DFT results

* Pb2ZrTiO6 (I4mm), N substituting for O (site 1 of 3), 16.7% N: DFT-PBEsol (remark: doubtful: the cells may differ in a second way, such as a distortion that only some of them made, so their differences needn't come from the stated change) unit-cell parameter a 5.818 Å, unit cell dimension c 8.017 Å, average distance from the dopant site to its 2 nearest neighbors 2.134 Å
* Li4Zn4AsP3 (P-43m, No. 215): DFT (LDA) computed energy band gap 0.89 eV
* SnGe3 (P3m1, No. 156): PET-OMAD-S (machine-learned potential) volume 25.7 A^3/atom
* (110) α-WP2 surface, 5.8 Å film: DFT-PBEsol E_vac − EF 4.94 eV
* orthorhombic SrZrO3 (Pnma, No. 62), point defect Na_Sr, 25% Na: DFT-PBEsol total spin magnetic moment of the cell 1 μB, largest atomic spin magnetic moment 0.127 μB
* PdNiBi2 (P-3m1): MACE-MPA-0 (machine-learned potential) volume 21.4 A^3/atom
* (11-20) KO3Br surface (R3m, No. 160), 14.8 Å film: PBEsol+D3 CBM depth below vacuum 2.49 eV
* (10-10) TiSe surface (P63/mmc, No. 194), 11.6 Å film: DFT-PBEsol average nearest-neighbor distance 2.511 Å, film thickness measured between the outermost atomic centers 10.83 Å, minimum atomic pair distance r_min 2.429 Å
* GaAl4P2Sb3 (Cm, No. 8): HSE06@PBE computed widest DOS gap near the Fermi level EF 0.899 eV, computed energy separation between the highest filled and lowest empty states 0.899 eV
* InAl5N6 (Cm, No. 8), point defect V_N^{×} (site 3 of 6), 36-atom cell: BLYP (remark: doubtful) total spin magnetic moment of the cell 0.423 μB, largest atomic spin magnetic moment 0.104 μB
* calcite-type GaBO3 (R-3c, No. 167), point defect Ge_B, 1 in 8: r²SCAN+rVV10 ΔE_sub 5.68 eV
* (111) fluorite CdF2 surface, 12.7 Å film: DFT-PBE computed energy band gap 3.01 eV; vs expt.: bulk CdF2 (cubic fluorite, Fm-3m): band gap = 8.0 eV
* SnGeSi2O8 (P-1, No. 2): SCAN (remark: doubtful: it includes the strain energy of another functional's geometry) mixing energy relative to GeSiO4 and SnSiO4 in the P21/c structure 19.22 meV atom⁻¹
* (10-10) ZrSiC2 surface (P63mc, No. 186), 8.5 Å film: DFT-r2SCAN ionization potential 2.98 eV
* Mn2PtNi9 (P4/mmm): MACE-MPA-0 (machine-learned potential) E_form -0.10 eV/atom
* Tl2SnCl6 (I4/mmm): DFT-r2SCAN electron band mass 0.48 mₑ
* CdCaO2 (P-4m2), neutral Ca vacancy, 32-atom cell: DFT-PBEsol total spin magnetic moment of the cell 2 μB, largest atomic spin magnetic moment 0.285 μB
* BiSb5Te9 (P1), neutral Te vacancy (site 4 of 9), 30-atom cell: r²SCAN+D3(BJ) computed widest DOS gap near the Fermi level EF 0.458 eV, computed energy separation between the highest filled and lowest empty states 0.458 eV
* Au3In (Pmmn), (100) surface, 9.4 Å film: PW91 (remark: doubtful: it includes the strain energy of another functional's geometry) surface energy 0.47 J m-2
* Cs2LiSbI4Br2 (Pm, No. 6): DFT-PBE volume 44.9 A^3/atom
* B3P2N (Cmc21, No. 36): DFT-PBEsol (remark: doubtful: it includes the strain energy of another functional's geometry) E_form -0.49 eV/atom
* (111) cubic SrF2 surface, 10.1 Å film: DFT-PBE computed energy band gap 6.27 eV
* (110) In4Se3 surface (Pnnm, No. 58), 9.3 Å film: DFT-HSE06 (remark: doubtful: the step to a band edge, which was taken from another method's bands, may not hold here) CBM depth below vacuum 4.24 eV
* δ-TiCu (P4/mmm, No. 123): DFT-r2SCAN average DOS within approximately ±0.4 eV of the Fermi level 1.165 states/eV per atom
* Ga3AlN4 (P3m1), (11-20) surface, 6.4 Å film: HSE06@PBE computed direct band gap 3.157 eV; vs expt.: Ga3AlN4 (alloy, P63mc): band gap = 3.95 eV (film, 106 nm, 300 K, spectroscopic ellipsometry)
* Rb2SnBr3Cl3 (Fmm2, No. 42), point defect Cl_i^{×}, 36-atom cell, from the pure elements: r²SCAN+rVV10 (remark: doubtful: it includes the strain energy of another functional's geometry) ΔEf 1.69 eV
* AlSb (F-43m), (110) surface, 17.4 Å film: HSE06@PBE computed energy band gap 1.17 eV; vs expt.: bulk AlSb (F-43m): band gap = 1.68 eV (27 K)
* Bi3SbTe6 (Pm, No. 6), 2D slab, 1 layer: PBE+D3(BJ) CBM depth below vacuum 4.31 eV
* Ta3AlC2 MAX phase, point defect Zr_Ta (3-fold site), 16.7% Zr: DFT-r2SCAN unit-cell parameter a 3.138 Å, unit cell dimension c 19.22 Å, average distance from the dopant site to its 3 nearest neighbors 2.250 Å, relative change in mean atomic volume 3.168 %
* Y2AlGaO6 (R-3, No. 148): PW91 electron band mass 0.57 mₑ
* ZrTi2N3 (Immm, No. 71): PET-OMat-S (machine-learned potential) (remark: without LO-TO splitting) maximum zone-center phonon frequency (no LO-TO splitting) 551 cm⁻¹
* BAs (I-4m2, No. 119), point defect V_B^{×}, under -0.8% of biaxial strain in the (001) plane, 32-atom cell: DFT-PBEsol (remark: doubtful: the moment doesn't fit the electron count, so bands are partly filled on this k-mesh) computed widest DOS gap near the Fermi level EF 0.558 eV, computed energy separation between the highest filled and lowest empty states 0.000 eV; vs expt.: undoped BAs (zincblende, F-43m): band gap = 1.82 eV